First-principles data

HSE06 predicts that TiSiC2 [P63mc] has a theoretical minimum direct energy gap of 1.648 eV.
HSE06@PBE gives WTeMo2O12 [Cm] ((001) plane strained biaxially by -1.5%) a theoretical minimum direct energy gap of 2.699 eV.
GW (G₀W₀@PBE) predicts that YGaAlN3 [Imm2] has a theoretical minimum direct energy gap of 2.151 eV.
PBE0 gives CaMgZnN2 [P2/c] a theoretical minimum direct energy gap of 3.121 eV. Experimentally, CaMgZnN2 (alloy, P-3m1) has a band gap of 2.45 eV (300 K, band-to-band photoluminescence peak).
PBE+D4 predicts that GaAlAsP [Cm] (under uniaxial strain of +1.5% in the [100] direction) has a theoretical minimum direct energy gap of 1.499 eV.
r2SCAN gives BaCaTi2O6 [Fm-3m] ((111) plane strained biaxially by +0.75%) a theoretical minimum direct energy gap of 2.176 eV.
PBEsol predicts that Au2BiScO4 [P-3m1] (+1.5% biaxial strain in the (0001) plane, other dimensions held) has a theoretical minimum direct energy gap of 1.759 eV.
PBE+D3(BJ) gives 2H-SnS2 [P-3m1] ((0001) plane strained biaxially by +3%) a theoretical minimum direct energy gap of 0.950 eV. In the lab, unstrained SnS2 (CdI2 type (C6), P-3m1) shows a smallest direct gap of 2.88 eV (direct transition, optical absorption).
HSE06 gives zinc-blende CdTe [F-43m] (on the lattice of HgTe) a theoretical minimum direct energy gap of 1.425 eV. Experimentally, unstrained CdTe (F-43m) has a band gap of 1.47 eV (direct).
HSE06 predicts that ScBN2 [P3m1] has a theoretical minimum direct energy gap of 3.328 eV.
HSE06 gives a sheet of Zn2SeTe (on the lattice of Sn2SeTe) (remark: doubtful: a control may not isolate what it is meant to, or may not be quite as described) a theoretical minimum direct energy gap of 2.422 eV.
HSE06@PBE predicts that rhombohedral KNbO3 [R3m] has a theoretical minimum direct energy gap of 4.826 eV.
PBEsol predicts that Cu2S [Pn-3m] has a theoretical minimum direct energy gap of 1.387 eV. Experimentally, Cu2S (γ) has a smallest direct gap of 1.83 eV (film, 300 K, transmission and reflection).
HSE06@PBE gives GeSiN2O [Cc] a theoretical minimum direct energy gap of 5.499 eV.
HSE06 predicts that In3TeSeS [Cm] ((100) plane strained biaxially by -1%) (remark: doubtful: the step to a band edge, which was taken from another method's bands, may not hold here) has a theoretical minimum direct energy gap of 0.962 eV.
HSE06@PBE predicts that YLuO3 [R-3c] has a theoretical minimum direct energy gap of 5.377 eV.
HSE06 predicts that In2GaAlP4 [P-4m2] (on the lattice of In2GaAlAs4) has a theoretical minimum direct energy gap of 1.055 eV.
GW (G₀W₀@PBE) predicts that 2H-GaAs (shear strain of +6.75% between the [11-20] and [1-100] directions) has a theoretical minimum direct energy gap of 0.942 eV. Experimentally, unstrained GaAs (sphalerite, F-43m) has a band gap of 1.43 eV (at Γ).
HSE06 gives cubic GeTe [Fm-3m] a theoretical minimum direct energy gap of 0.340 eV.
LDA gives Zn8Se7Te [R3m] (under uniaxial strain of +1.5% in the [0001] direction) a theoretical minimum direct energy gap of 0.313 eV.
PBEsol gives Mg3ZnF8 [C2/m] a theoretical minimum direct energy gap of 5.679 eV.
optB88-vdW predicts that Cs2NaInCl6 [Fm-3m] ((001) plane strained biaxially by +0.8%) has a theoretical minimum direct energy gap of 2.836 eV. As measured, unstrained Cs2NaInCl6 (Fm-3m) has an optical gap of 4.9 eV (powder, UV-vis absorption).
PBE gives a 2D slab of In2Sb4Te9 a theoretical minimum direct energy gap of 0.170 eV.
HSE06 gives BaSrTi2O6 [Amm2] (shear strain of +3.6% between the [010] and [001] directions) a theoretical minimum direct energy gap of 3.888 eV. As measured, BaSrTi2O6 (alloy, Pm-3m) has a smallest direct gap of 3.96 eV (film, optical transmittance).